DFT results

At the DFT-PBEsol level, Mn₂ZrTiO₆ (space group R3, No. 146) (+2.4% biaxial strain in the (0001) plane) (remark: not the ground state) shows a volume of 11.5 Å³ per atom. At the DFT-PBEsol level, SnGe (space group P63/mmc) shows a D_calc of 6.815 g/cm³, an average nearest-neighbour interatomic distance of 2.872 Å, a lattice constant a of 3.842 Å, a unit-cell edge length c of 7.294 Å and a shortest Sn nearest-neighbor distance of 2.872 Å. At the PBEsol+D3 level, AuGaSeTe (space group I2₁2₁2₁, No. 24) shows a volume of 26.7 Å³ per atom. According to HSE06@PBE, InAlO3 (space group C2/m) has a theoretical Eg (direct) of 3.565 eV. At the rev-vdW-DF2 level, MnVNP (space group Cc, No. 9) (-0.8% biaxial strain in the (001) plane) (remark: doubtful: the average over energy may be far from the value at the Fermi level itself, and can even change the other way) shows a density of electronic states g(E) within roughly 0.4 eV on either side of the Fermi level of 0.777 states/eV per atom. According to GW (G0W0@PBE), Al4Te2SeS (space group P3m1) (on the lattice of Ga4Te2SeS) has a theoretical Eg (direct) of 1.764 eV. According to DFT-PBEsol, Mg (space group C2/m, No. 12) (remark: doubtful) has a density of electronic states g(E) within roughly 0.2 eV on either side of the Fermi level of 0.446 states/eV per atom and a mean Fermi velocity ⟨vF⟩ of 8.948 10⁵ m/s. According to PBE+D3(BJ), HfZrBr₄Cl₄ (space group P2, No. 3) (-1.5% uniaxial strain along [100]) has a volume of 29.8 Å³ per atom. At the DFT-PBEsol level, stranskiite (CuZn₂As₂O₈) shows a maximum first-shell Cu–neighbour separation r_max of 1.983 Å. According to DFT-PBE, ZrSn₃S₈ (space group R3̄m, No. 166) (+1.5% biaxial strain in the (0001) plane, other dimensions held) has an electron band mass of 0.17 m_0. According to DFT-PBE, LuHgSn (space group F4̄3m, No. 216) has a theoretical electronic band gap of 0.00 eV. According to DFT-PBE, Ge₂SiN₄ (space group P2₁/m, No. 11) (+1% uniaxial strain along [001]) has a theoretical electronic band gap of 2.63 eV. At the MACE-MPA-0 (machine-learned potential) level, AuAlTe₂ (space group P3̄m1, No. 164) shows a volume of 25.3 Å³ per atom. According to PET-MAD-S 1.6 (machine-learned potential), Ti₃Ta₂NbC₆ (space group P3m1, No. 156) has a G_VRH of 169.4 GPa, an E_VRH of 413.5 GPa, an elastic tensor component C11 of 463.1 GPa, an elastic tensor component C12 of 123.0 GPa, an elastic tensor component C13 of 155.6 GPa and an elastic tensor component C33 of 424.4 GPa. According to DFT-PBE, Au₃Cu₃Sn₂ (space group P6̄m2, No. 187) (+1% biaxial strain in the (0001) plane) has a volume of 17.8 Å³ per atom. At the DFT-r2SCAN level, CuAlTi₂O₆ (space group R3, No. 146) (+1.2% biaxial strain in the (0001) plane) (remark: without LO-TO splitting) shows an ω_max(Γ) of 711 cm^-1. According to DFT-r2SCAN, an ultrathin sheet of WMoS₃Se (remark: doubtful) has an E_vac − E_VBM of 6.04 eV. At the DFT-PBEsol level, HfZr3N4 (space group C2/m) shows a density of electronic states g(E) within roughly 0.4 eV on either side of the Fermi level of 0.314 states/eV per atom, a G_VRH of 157.5 GPa and an E_VRH of 396.2 GPa. At the DFT (LDA) level, TiGeSi₂O₈ (space group P3m1, No. 156) (at 10 GPa) shows an electron band mass of 4.23 m_0. At the DFT-PBEsol level, wurtzite InP (space group P6₃mc, No. 186) shows a bulk modulus of 68 GPa. As measured, InP (F-43m) has a bulk modulus of 71 GPa (from measured elastic constants). According to GLLB-SC, γ-Si₃N₄ (space group Fd3̄m, No. 227) has an electron band mass of 0.41 m_0. In experiments on Si3N4 (amorphous), the electron mass is 0.5 m_e (film, approximate value). According to DFT-r2SCAN, WMoO₆ (space group P2₁, No. 4) (+2.25% uniaxial strain along [100]) (remark: doubtful: the cells may differ in a second way, such as a distortion that only some of them made, so their differences needn't come from the stated change) has a harmonic mean of the directional hole effective masses of 1.748 m_0 and an E(ε) − E(0) of 1.058 meV per atom. At the r2SCAN+D4 level, Ba₄Cu₂O₃Se₃ (space group Cm, No. 8) shows a harmonic mean of the directional hole effective masses of 0.313 m_0. At the mBJ level, pseudocubic CdIn₂Se₄ (-0.5% biaxial strain in the (001) plane) (remark: doubtful) shows a harmonic mean of the directional hole effective masses of 0.560 m_0. At the DFT-PBE level, GeSn₅N₈ (space group Pm, No. 6) shows a formation enthalpy of 0.33 eV/atom. According to vdW-DF2, fluorite-type CoSi2 (space group Fm-3m) (+1.6% biaxial strain in the (001) plane) has a volume of 13.9 Å³ per atom. As measured, unstrained CoSi2 (Fm-3m) has a volume of 12.87 Å³/atom (diffraction). According to GFN1-xTB (tight binding), SnSiGe₂ (space group P4̄m2, No. 115) (+0.75% biaxial strain in the (100) plane) has an E(ε) − E(0) of 1.083 meV per atom and a direction-averaged in-plane stress σip (positive for tension) of 0.877 GPa. According to DFT (LDA), Ba2TiSnO6 (space group Fm-3m) has a theoretical Eg (direct) of 3.002 eV. At the PET-OMat-S (machine-learned potential) level, In₄P₂AsSb (space group Pm, No. 6) (+0.75% uniaxial strain along [001]) shows a volume of 29.8 Å³ per atom. According to r2SCAN+D3(BJ), tetragonal GeS₂ (space group I4̄2d, No. 122) (remark: doubtful: it includes the strain energy of another functional's geometry) has a formation enthalpy of -0.46 eV/atom. When GeS2 (P21/c) is measured, the formation enthalpy is -125 kJ/mol (at 298 K, by fluorine bomb calorimetry). According to RPBE, AgAu₂In (space group F4̄3m, No. 216) has a formation enthalpy of -0.09 eV/atom. At the rev-vdW-DF2 level, Ge2Ga2Te5 (space group R3m) shows a volume of 27.3 Å³ per atom.